First-principles data

| compound | space group | case | functional | remark | highest Γ-point phonon frequency [cm⁻¹] | expt. |
|---|---|---|---|---|---|---|
| MoTiS3Te | P3m1, No. 156 | at 4 GPa | r2SCAN+D3(BJ) | without LO-TO splitting | 467 | - |
| In3AlP2Sb2 | Cm | - | PBEsol | without LO-TO splitting | 341 | - |
| CsRbF2 | P4/mmm | - | PET-MAD-S 1.6+D3(BJ) (machine-learned potential) | without LO-TO splitting | 248 | - |
| SrCd2Ag3 | P6/mmm | - | PBEsol | without LO-TO splitting | 176 | - |
| In6PAs2Sb3 | P3m1, No. 156 | - | PET-MAD-S 1.6 (machine-learned potential) | without LO-TO splitting | 305 | - |
| Ca6GeO8 | Fm-3m, No. 225 | - | r²SCAN | without LO-TO splitting | 532 | - |
| Ba2HFCl2 | P-4m2, No. 115 | - | r²SCAN | without LO-TO splitting | 845 | - |
| Au2PtLa | I4/mmm, No. 139 | - | PET-OMat-S (machine-learned potential) | without LO-TO splitting | 140 | - |
| Sn2CuAu2Ni | Immm, No. 71 | at 8 GPa | HSE06 | without LO-TO splitting | 212 | - |
| Ge6S3Se2Te | C2/m, No. 12 | - | PBEsol | without LO-TO splitting | 216 | - |
| AgCdVSO3 | P1 | - | r²SCAN | without LO-TO splitting | 839 | - |
| MgOF | C2/m, No. 12 | - | r²SCAN | without LO-TO splitting | 996 | - |
| PbLaKF6 | P3, No. 143 | - | HSE06 | without LO-TO splitting | 390 | - |
| NiSi | Pmmn | +3.38% shear strain between [001] and [010] | r²SCAN | without LO-TO splitting | 424 | NiSi (Pnma): highest zone-centre phonon = 398 cm⁻¹ (film, Raman scattering at room temperature) |
| Li2TeIBr5 | Cm, No. 8 | - | PET-OMat-S+D3(BJ) (machine-learned potential) | without LO-TO splitting | 276 | - |
| Cs2Ca2SbBi | P4mm, No. 99 | - | SevenNet-0 (machine-learned potential) | doubtful: it relaxed to a cell whose proportions differ from the given one's by over 8%; without LO-TO splitting | 160 | - |
| Cu5Ru | Cmmm, No. 65 | - | r²SCAN | without LO-TO splitting | 253 | - |
| MgCaCs2Sb2 | P-4m2, No. 115 | - | PET-MAD-S 1.6 (machine-learned potential) | without LO-TO splitting | 217 | - |
| Li2H6PtO6 | P-3, No. 147 | ε_biax = -2.25% in the (0001) plane, all other strains zero | r2SCAN+D3(BJ) | without LO-TO splitting | 3554 | - |
| ZnMnIn2F6 | Fm-3m, No. 225 | (110) in-plane biaxial strain of -1% | MACE-MPA-0 (machine-learned potential) | without LO-TO splitting | 430 | - |
| K6Au4BrCl | I4/mmm | - | MACE-MPA-0 (machine-learned potential) | without LO-TO splitting | 137 | - |
| RhPt3 | Pm-3m, No. 221 | constrained to the Mn3Rh lattice | HSE12 | without LO-TO splitting | 376 | - |
| β-BeO | - | - | HSE06 | without LO-TO splitting | 1000 | BeO (bromellite, P63mc): highest zone-centre phonon = 1097 cm⁻¹ (Raman) |
| MgCa2Te2S | Immm, No. 71 | - | PBEsol | without LO-TO splitting | 241 | - |
| SnCdPAs | I212121, No. 24 | (100) in-plane biaxial strain of +2% | PET-OMAD-S (machine-learned potential) | without LO-TO splitting | 311 | - |
| RhRu | P-6m2, No. 187 | - | PBEsol | without LO-TO splitting | 252 | - |
| Sr3Ca5As4 | C2 | - | PBEsol | without LO-TO splitting | 219 | - |
| PtHf | P4/nmm, No. 129 | - | MACE-MPA-0 (machine-learned potential) | without LO-TO splitting | 124 | - |
| ZnMg5O6 | P-6m2, No. 187 | - | PBEsol | without LO-TO splitting | 618 | - |
| SrSb3 | C2/m, No. 12 | - | HSE06 | without LO-TO splitting | 178 | - |
| HgAlSI | P3m1 | - | r²SCAN | without LO-TO splitting | 450 | - |
| AlZnAuTi | Pmmm, No. 47 | constrained to the TiAuZnGa lattice | r²SCAN | without LO-TO splitting | 344 | - |